ordered Si<sub>0.5</sub>Ge<sub>0.5</sub> [I-4m2, tetragonal] by PBEsol => density of states within about 0.2 eV of the Fermi energy 0.362 states/eV per atom, Fermi velocity averaged over the Fermi surface 13.16 10⁵ m/s
WAs [P6<sub>3</sub>mc, hexagonal] by PBE => density of states within about 0.2 eV of the Fermi energy 0.961 states/eV per atom
shandite-type Ni<sub>3</sub>Sn<sub>2</sub>S<sub>2</sub> [R-3m, rhombohedral], +3% biaxial strain in the (11-20) plane, other dimensions held by vdW-DF2 => density of states within about 0.2 eV of the Fermi energy 0.442 states/eV per atom, strain energy E<sub>s</sub> 10.81 meV per atom, ⟨σ<sub>∥</sub>⟩ (tension positive) 2.713 GPa
AgNiAsCl [R3m, rhombohedral], at 10 GPa by PBEsol => density of states within about 0.2 eV of the Fermi energy 0.528 states/eV per atom, Fermi velocity averaged over the Fermi surface 3.418 10⁵ m/s
Sr<sub>2</sub>Fe<sub>2</sub>OS<sub>2</sub>F<sub>2</sub> [I4/mmm, tetragonal], -1% uniaxial strain along [100] by revTPSS => density of states within about 0.2 eV of the Fermi energy 0.330 states/eV per atom, spin polarisation near the Fermi level -48.38 %, maximum spin magnetic moment on a single atom 3.454 μB [expt.: Sr2Fe2OS2F2 (I4/mmm): ordered moment = 3.3 μB (for Fe, give or take 0.1, taking the structure to be a non-collinear two-k one, at 12 to 20 K, by neutron diffraction, on a powder)]
Fe<sub>5</sub>Co<sub>4</sub>Pd [P4/mmm, tetragonal], +2% biaxial strain in the (001) plane by vdW-DF-C09 (remark: doubtful: the k-mesh, or the interpolation on it, may be too coarse) => density of states within about 0.2 eV of the Fermi energy 0.789 states/eV per atom, spin polarisation near the Fermi level -61.23 %
NbWSe3Te [P3m1], +3% biaxial strain in the (0001) plane by PBE => density of states within about 0.2 eV of the Fermi energy 0.555 states/eV per atom
RhTe [P6<sub>3</sub>/mmc, hexagonal] by WC+SOC => density of states within about 0.2 eV of the Fermi energy 0.617 states/eV per atom
PdNi<sub>3</sub>Si<sub>2</sub> [P-3m1, trigonal], at 1.5 GPa by PBEsol => density of states within about 0.2 eV of the Fermi energy 0.552 states/eV per atom
IrCoNiSi<sub>6</sub> [I4mm, tetragonal], at 6 GPa by PBEsol => density of states within about 0.2 eV of the Fermi energy 0.289 states/eV per atom
CuBi [P63/mmc] by r2SCAN => density of states within about 0.2 eV of the Fermi energy 0.392 states/eV per atom, Fermi velocity averaged over the Fermi surface 9.094 10⁵ m/s
CuO [P4<sub>2</sub>/mmc, tetragonal] by PBE => density of states within about 0.2 eV of the Fermi energy 0.563 states/eV per atom, Fermi velocity averaged over the Fermi surface 2.927 10⁵ m/s
ordered Hf<sub>0.5</sub>Zr<sub>0.5</sub>N [P-6m2, hexagonal] by PBEsol => density of states within about 0.2 eV of the Fermi energy 0.248 states/eV per atom
TiVO<sub>4</sub> [Cmmm, orthorhombic], +1.5% biaxial strain in the (100) plane by r2SCAN => density of states within about 0.2 eV of the Fermi energy 0.570 states/eV per atom, spin polarisation near the Fermi level 100 %, maximum spin magnetic moment on a single atom 0.905 μB
WMoSb2 [P-6m2], +1.6% biaxial strain in the (10-10) plane, other dimensions held by PBEsol => density of states within about 0.2 eV of the Fermi energy 0.557 states/eV per atom, Fermi velocity averaged over the Fermi surface 4.765 10⁵ m/s
CdI2-type FeBr2 [P-3m1], +1% uniaxial strain along [11-20], other dimensions held by rev-vdW-DF2 => density of states within about 0.2 eV of the Fermi energy 0.965 states/eV per atom, Fermi velocity averaged over the Fermi surface 1.198 10⁵ m/s, spin polarisation near the Fermi level -100 %, maximum spin magnetic moment on a single atom 3.454 μB, strain energy E<sub>s</sub> 0.453 meV per atom, uniaxial tensile stress (negative in compression) 0.637 GPa [expt.: unstrained FeBr2 (hexagonal, P-3m1): ordered moment = 4.4 μB (for Fe, neutron diffraction)]
Fe<sub>2</sub>CoPd [Cmmm, orthorhombic] by PBE => density of states within about 0.2 eV of the Fermi energy 0.886 states/eV per atom, Fermi velocity averaged over the Fermi surface 3.007 10⁵ m/s, spin polarisation near the Fermi level -68.09 %, maximum spin magnetic moment on a single atom 2.763 μB
CoMo<sub>2</sub> [Fmmm, orthorhombic] by PBE => density of states within about 0.2 eV of the Fermi energy 0.574 states/eV per atom, Fermi velocity averaged over the Fermi surface 4.933 10⁵ m/s
Ta<sub>4</sub>Mo<sub>2</sub>RuCo [R-3m, rhombohedral], +1% biaxial strain in the (0001) plane by PBE => density of states within about 0.2 eV of the Fermi energy 0.450 states/eV per atom, spin polarisation near the Fermi level 45.04 %, maximum spin magnetic moment on a single atom 1.102 μB
Hf2CN [P-3m1] by PBEsol => density of states within about 0.2 eV of the Fermi energy 0.290 states/eV per atom, Fermi velocity averaged over the Fermi surface 5.486 10⁵ m/s
In2PSb [P3m1], +1% biaxial strain in the (0001) plane by SCAN => density of states within about 0.2 eV of the Fermi energy 0.035 states/eV per atom
PtSeTe [P3m1], +1% uniaxial strain along [1-100] by r2SCAN+D3(BJ) => density of states within about 0.2 eV of the Fermi energy 0.287 states/eV per atom, Fermi velocity averaged over the Fermi surface 5.071 10⁵ m/s, strain energy E<sub>s</sub> 0.853 meV per atom, uniaxial tensile stress (negative in compression) 1.226 GPa
WTaAg2 [Imm2], at 3 GPa by PBEsol => density of states within about 0.2 eV of the Fermi energy 0.948 states/eV per atom, Fermi velocity averaged over the Fermi surface 2.753 10⁵ m/s
LaIrSi3 [I4mm] by LAK => density of states within about 0.2 eV of the Fermi energy 0.293 states/eV per atom
ordered Zr<sub>0.4</sub>Ti<sub>0.6</sub>N [R-3m, rhombohedral], at 4.5 GPa by revPBE => density of states within about 0.2 eV of the Fermi energy 0.386 states/eV per atom
RbGaCuAs2 [P-4m2] by LDA (remark: doubtful) => density of states within about 0.2 eV of the Fermi energy 0.204 states/eV per atom
Na<sub>6</sub>ZnSn<sub>2</sub> [C2/m, monoclinic], +3.6% biaxial strain in the (010) plane by optB88-vdW => density of states within about 0.2 eV of the Fermi energy 0.129 states/eV per atom
Ga2AsSb [R3m], +3% uniaxial strain along [0001] by r2SCAN+rVV10 => density of states within about 0.2 eV of the Fermi energy 0.017 states/eV per atom
W<sub>4</sub>PI [P4mm, tetragonal] by LDA (remark: doubtful) => density of states within about 0.2 eV of the Fermi energy 0.602 states/eV per atom
TiTa<sub>2</sub>Si<sub>6</sub> [C222, orthorhombic], +1.6% uniaxial strain along [100], other dimensions held by PW91 => density of states within about 0.2 eV of the Fermi energy 0.238 states/eV per atom
γ-Nb<sub>4</sub>N<sub>3</sub> [I4/mmm, tetragonal], +1% biaxial strain in the (001) plane by PW91 => density of states within about 0.2 eV of the Fermi energy 0.411 states/eV per atom
Fe<sub>2</sub>CoMn<sub>2</sub> [I4mm, tetragonal] by PBEsol => density of states within about 0.2 eV of the Fermi energy 1.024 states/eV per atom, spin polarisation near the Fermi level 45.45 %, maximum spin magnetic moment on a single atom 2.429 μB